Calculated properties

PW91 predicts that monoclinic Ag2 Ni1 Sn1 (space group Pm) has a volume per atom of 17.5 Å³/atom.
SevenNet-l3i5 (machine-learned potential) predicts that tetragonal B1 O4 Sb1 (space group I4₁/amd) has a lowest zone-center optical phonon frequency (negative if imaginary) of 167.2 1/cm.
r²SCAN predicts that Ta2O5 (space group Pmmn) has a hole eff. mass (directional harmonic avg.) of 2.186 m0.
Measurements on unstrained CdAl2S4 (tetragonal, I-4) find a band gap of 4.2 eV (approximate). GGA-PBE predicts that CdAl2S4 (space group Fd-3m) (on the lattice of CdAl2Se4) has a computed E_gap of 1.40 eV.
GGA-PBE gives orthorhombic Ag1 Li1 O6 Ta2 (space group Cmmm) (at the lattice parameters of NaLiTa₂O₆) a conduction-band effective mass of 0.42 m0.
PET-OMAD-S (machine-learned potential) gives w-BN (space group P63mc) (+2.4% uniaxial strain along [1-100]) an E(ε) − E(0) of 8.581 meV/atom and a uniaxial stress (tension positive) of 19.33 GPa.
In the lab, PbTe (Fm-3m) shows a highest zone-centre phonon of 31.69 cm⁻¹ (300 K, zone-centre TO phonon). PET-OMAD-S (machine-learned potential) gives zinc-blende PbTe (space group F-43m) (remark: without LO-TO splitting) a highest optical phonon frequency at Γ of 105 1/cm.
GGA-PBEsol predicts that a sheet of Zn2PBr (remark: doubtful) has a VBM depth below vacuum of 4.28 eV.
GGA-PBEsol gives tetragonal Ce1 S6 Sr2 W1 (space group P4/mmm) (P = 2 GPa) a spin polarization near E_F of -0.43 %.
AM05 predicts that MgZn3Se2Te2 (space group P3m1) (+1.6% biaxial strain in the (0001) plane) has a volume per atom of 27.7 Å³/atom.
PET-MAD-S 1.6 (machine-learned potential) predicts that wurtzite Si₀.₅Ge₀.₅ (space group P6₃mc) (uniaxial strain ∥ [11̄00]: +2%) has an E(ε) − E(0) of 3.282 meV/atom and a uniaxial stress (tension positive) of 2.504 GPa.
GGA-PBE predicts that MnNiP (space group P-62m) (+0.8% biaxial strain in the (0001) plane) has a magnetic moment of 0.79 μB/atom.
PBE+U gives cubic Bi1 Mn6 O8 (space group Fm3̄m) a maximum local spin moment of 4.400 μB.
GGA-PBEsol predicts that PbFCl-type BaFI (uniaxial strain ∥ [110]: -2.25%) (remark: doubtful: it relaxed to a cell whose proportions differ from the given one's by over 8%) has a conduction-band effective mass of 0.46 m0.
GGA-PBEsol predicts that hexagonal Ge1 N2 Tl1 (space group P6₃/mmc) (P = 3 GPa) has a volumetric strain of -5.072 %.
GGA-PBE predicts that rhombohedral H6 Zn1 Zr1 (space group R3̄m) has a volume per atom of 7.0 Å³/atom.
PET-OMat-S (machine-learned potential) gives FeSi-type ruthenium monosilicide (uniaxial strain ∥ [111]: -3%) a lowest zone-center optical phonon frequency (negative if imaginary) of 125.7 1/cm.
GGA-PBE predicts that an isolated sheet of Mo1 S1 Te1 (at the lattice parameters of HfSTe) (remark: doubtful) has an E_vac − E_F of 4.84 eV.
r²SCAN predicts that cubic perovskite BaMoO3 (space group Pm-3m) (+1% biaxial strain in the (110) plane) has an electronic density of states near the Fermi level (within about 0.2 eV) of 0.387 states/eV per atom, an E(ε) − E(0) of 2.281 meV/atom and a mean in-plane normal stress in the tension-positive convention of 3.074 GPa.
GGA-PBE predicts that cubic Ge6 Ir7 V4 (space group Im3̄m) has a maximum local spin moment of 1.810 μB.
MS2 gives trigonal K3 Na1 O6 Te2 (space group P3̄) a hole eff. mass (directional harmonic avg.) of 2.144 m0.
PBE+D3(BJ) predicts that 3R-tantalum disulfide (space group R3m) has an electronic density of states near the Fermi level (within about 0.2 eV) of 0.730 states/eV per atom, an average Fermi velocity of 2.783 10⁵ m/s and a total energy per atom referenced to the 2H (trigonal prismatic) polymorph of 4.01 meV/atom.
EAM (force field) gives orthorhombic Al1 Mo3 (space group Immm) ([010]–[001] shear strain: +3%) an E(ε) − E(0) of 3.445 meV/atom and a shear stress τ of 2.268 GPa.
optB88-vdW gives rhombohedral Hg1 Pb1 Te2 (space group R3̄m) (P = 4 GPa) a volume per atom of 30.5 Å³/atom.
Experimentally, PbFe0.5Nb0.5O3 (alloy, rhombohedral perovskite, R3) has an ordered moment of 0.8 μB (polycrystal, for Fe, 77 K, neutron diffraction). r²SCAN gives tetragonal Fe1 Nb1 O6 Pb2 (space group P4/mmm) (remark: not the ground state) an electronic density of states near the Fermi level (within about 0.2 eV) of 0.103 states/eV per atom, a spin polarization near E_F of -57.55 % and a maximum local spin moment of 4.071 μB.
In experiments on unstrained GaN (hexagonal, P63mc), the band gap is 3.36 eV (300 K). B3LYP predicts that alpha-gallium nitride (at the lattice parameters of AlN) has a computed E_g (direct) of 4.144 eV.
B3LYP gives Pb3HfTi2O9 (space group P4/mmm) a computed E_gap of 3.21 eV.
In experiments on Sb (R-3m), the volume is 29.96 Å³/atom (4 K, diffraction). PBE+D3(BJ) gives bcc antimony a volume per atom of 25.8 Å³/atom.
r²SCAN predicts that an isolated sheet of Bi1 Sb1 Se2 Te1 (biaxial in-plane strain ε = -2%) (remark: without LO-TO splitting) has a highest optical phonon frequency at Γ of 198 1/cm.
WC gives L12-ordered AgAu₃ (remark: doubtful) an electronic density of states near the Fermi level (within about 0.2 eV) of 0.259 states/eV per atom.
In the lab, unstrained HgGa2Se4 (defect chalcopyrite, I-4) shows a band gap of 1.95 eV (298 K). r²SCAN predicts that defect chalcopyrite mercury gallium selenide ((110) biaxial strain, ε_∥ = -3%, ε_⊥ = 0) has a computed E_gap of 1.40 eV.
GGA-PBEsol gives rhombohedral ordered Sn₀.₇₅Si₀.₂₅O₂ (space group R3̄) ((0001)-plane biaxial strain: +1.6%) a conduction-band effective mass of 0.16 m0.